Simulation summary

Formula  Symmetry  Case  Method  Result  expt.
Mo$_5$B$_2$Si (T2)  -  -  DFT (PBEsol)  lattice constant a 5.997 Å; lattice constant c 11.02 Å  a = 6.013, c = 11.032 Å (diffraction)
WMoS$_2$Te$_2$  P3m1, trigonal  P$_\text{S}$ defect (next to 3 W), 12.5% P substitution  PBE+D3(BJ)  lattice constant a 3.328 Å; lattice constant c 12.57 Å; mean distance from the doped site to its 3 nearest neighbours 2.417 Å; change in volume per atom -0.647 %  -
TaMoSe$_3$Te  P3m1, trigonal  Sb$_\text{Se}$ defect (site 2 of 3), 8.33% Sb substitution  rev-vdW-DF2  lattice constant a 3.401 Å; lattice constant c 13.49 Å; mean distance from the doped site to its 3 nearest neighbours 2.840 Å; change in volume per atom 0.192 %  -
wurtzite cadmium sulfide  P6$_3$mc, hexagonal  -  DFT (r2SCAN)  lattice constant a 4.164 Å; lattice constant c 6.766 Å; density 4.723 g/cm³; mean distance to the nearest neighbour 2.544 Å; shortest distance between two atoms 2.544 Å  a = 4.16, c = 6.76 Å (wurtzite, 300 K), density = 4.82 g/cm³ (300 K)
Nb2WVO8  P2/m  -  DFT (LDA)  lattice constant a 4.791 Å; lattice constant b 2.814 Å; lattice constant c 9.585 Å; β of the conventional cell 90.23 °  -
SnSi2CGe2  Imm2  -  DFT (PBE)  lattice constant a 3.667 Å; lattice constant b 3.876 Å; lattice constant c 16.63 Å  -
Y4ZnP4O  P-43m  N substituting for O, 1 in 4  DFT (PBEsol)  lattice constant a 5.844 Å; mean distance from the doped site to its 4 nearest neighbours 2.200 Å; change in volume per atom -0.008 %  -
Hf$_7$TiC$_4$N$_4$  Pmm2, orthorhombic  -  DFT (PBE)  lattice constant a 3.236 Å; lattice constant b 9.072 Å; lattice constant c 6.482 Å  -
chalcopyrite copper gallium diselenide  -  Zn$_\text{Ga}$ defect, 1 out of 8  DFT (PBEsol)  lattice constant a 5.567 Å; lattice constant c 11.17 Å; mean distance from the doped site to its 4 nearest neighbours 2.431 Å; change in volume per atom -0.379 %  -
Ga4Te3S  P3m1  Ge substituting for Ga (site 1 of 4), under -2% of biaxial strain in the (0001) plane, 1 in 16  PBE+D3(BJ)  lattice constant a 3.895 Å; lattice constant c 16.49 Å; mean distance from the doped site to its 4 nearest neighbours 2.617 Å; change in volume per atom -0.639 %  -
MgZnGe$_2$O$_6$  R3, rhombohedral  Cd$_\text{Mg}$ defect, 1 out of 4  DFT (PBE)  lattice constant a 5.056 Å; lattice constant c 14.18 Å; mean distance from the doped site to its 6 nearest neighbours 2.276 Å; change in volume per atom 2.457 %  -
SnC (tin carbide)  P6$_3$mc, hexagonal  P$_\text{C}$ defect (site 1 of 2), 1 out of 16  DFT (r2SCAN)  lattice constant a 3.610 Å; lattice constant c 11.82 Å; mean distance from the doped site to its 4 nearest neighbours 2.467 Å; change in volume per atom 3.708 %  -
NaCaHSiO4  P21  -  DFT (PBEsol)  lattice constant a 5.394 Å; lattice constant b 7.029 Å; lattice constant c 5.463 Å; density 2.800 g/cm³; mean distance to the nearest neighbour 1.632 Å; β of the conventional cell 116.6 °  a = 5.708, b = 7.05, c = 5.469 Å (powder, diffraction, on the paper's own axes)
MgAu$_2$TiGe$_2$  R3m, rhombohedral  -  DFT (PBEsol)  lattice constant a 4.287 Å; lattice constant c 21.25 Å  -
Ta$_4$SeS  P4mm, tetragonal  Te$_\text{S}$ defect, 1 out of 4  DFT (PBEsol)  lattice constant a 3.341 Å; lattice constant c 10.02 Å; mean distance from the doped site to its 5 nearest neighbours 2.901 Å; change in volume per atom 7.187 %  -
Sr$_2$SeS  P4/nmm, tetragonal  -  DFT (PBE)  lattice constant a 4.376 Å; lattice constant c 24.71 Å  -
TaWS2Se2  P3m1  Sb substituting for S (next to 3 Ta), 1 in 8  PBE+D3(BJ)  lattice constant a 3.268 Å; lattice constant c 12.73 Å; mean distance from the doped site to its 3 nearest neighbours 2.854 Å; change in volume per atom 1.794 %  -
hexagonal LiO  P63/mmc  N substituting for O, 1 in 16  DFT (PBE)  lattice constant a 3.167 Å; lattice constant c 7.714 Å; mean distance from the doped site to its nearest neighbour 1.432 Å; change in volume per atom 0.966 %  -
ZrNbMo2S8  P3m1  Fe substituting for Mo (site 2 of 2), 1 in 6  PBE+D3(BJ)  lattice constant a 3.284 Å; lattice constant c 23.75 Å; mean distance from the doped site to its 6 nearest neighbours 2.332 Å; change in volume per atom -0.614 %  -
α-lithium gallate  R$\bar{3}$m, rhombohedral  -  DFT (LDA)  lattice constant a 2.884 Å; lattice constant c 14.17 Å  a = 2.911, c = 14.47 Å (α, trigonal)
SbNbS4  P-6m2  Mo substituting for Nb, 1 in 4  PBE+D3(BJ)  lattice constant a 3.400 Å; lattice constant c 12.04 Å; mean distance from the doped site to its 6 nearest neighbours 2.450 Å; change in volume per atom -0.355 %  -
layered LiTiO$_2$  -  -  DFT (PBEsol)  lattice constant a 2.876 Å; lattice constant c 14.81 Å; density 4.077 g/cm³; mean distance to the nearest neighbour 2.053 Å; shortest distance between two atoms 2.038 Å  LiTiO2 (Fm-3m): density = 3.8 g/cm³ (powder, cubic, disordered Li and Ti)
Pt2AuAg  P2/m  Ga substituting for Au, 25% Ga  DFT (PBEsol)  lattice constant a 4.845 Å; lattice constant b 2.787 Å; lattice constant c 4.890 Å; mean distance from the doped site to its 12 nearest neighbours 2.782 Å; change in volume per atom -0.926 %  -
Ba$_2$Bi$_2$O$_2$Se$_3$  C2/m, monoclinic  S$_\text{Se}$ defect (6-fold site), 1 out of 9  DFT (PBEsol)  lattice constant a 13.88 Å; lattice constant b 4.156 Å; lattice constant c 9.759 Å; mean distance from the doped site to its 2 nearest neighbours 2.790 Å; change in volume per atom -0.694 %  -
zinc-blende SiGe  -  -  DFT (PBE)  lattice constant a 5.597 Å; density 3.814 g/cm³; mean distance to the nearest neighbour 2.424 Å; mean distance from Ge to its 4 nearest neighbours 2.424 Å  -
Cd$_2$Zn$_5$O$_7$  R3m, rhombohedral  N$_\text{O}$ defect (site 5 of 7), 14.3% N substitution  DFT (PBE)  lattice constant a 3.325 Å; lattice constant c 58.86 Å; mean distance from the doped site to its 4 nearest neighbours 2.004 Å; change in volume per atom -0.558 %  -
NbWMo$_2$S$_8$  Pmm2, orthorhombic  As$_\text{S}$ defect (next to 1 Mo and 2 Nb), 1 out of 16  rev-vdW-DF2  lattice constant a 3.201 Å; lattice constant b 12.32 Å; lattice constant c 5.556 Å; mean distance from the doped site to its 3 nearest neighbours 2.624 Å; change in volume per atom 0.777 %  -
TiSnSe$_4$  P2/m, monoclinic  -  rVV10  lattice constant a 5.980 Å; lattice constant b 3.738 Å; lattice constant c 6.758 Å; density 5.304 g/cm³; mean distance to the nearest neighbour 2.640 Å; β of the conventional cell 90.29 °  -
pyrite-type palladium diselenide  -  -  DFT (PBE)  lattice constant a 6.268 Å; density 7.131 g/cm³; mean distance to the nearest neighbour 2.499 Å; shortest distance between two atoms 2.436 Å  PdSe2 (distorted pyrite-type orthorhombic, Pbca): density = 6.77 g/cm³
WCu$_5$  P6$_3$22, hexagonal  -  DFT (PBE)  lattice constant a 4.518 Å; lattice constant c 8.682 Å; density 10.85 g/cm³; mean distance to the nearest neighbour 2.598 Å; shortest distance between two atoms 2.587 Å  -
WMoS$_2$Se$_2$  P$\bar{6}$m2, hexagonal  As$_\text{S}$ defect, 1 out of 8  PBE+D3(BJ)  lattice constant a 3.231 Å; lattice constant c 12.27 Å; mean distance from the doped site to its 3 nearest neighbours 2.535 Å; change in volume per atom -0.188 %  -
Mo4Te3S5  Cm  -  r2SCAN+D3(BJ)  lattice constant a 26.99 Å; lattice constant b 3.299 Å; lattice constant c 5.663 Å; β of the conventional cell 99.20 °  -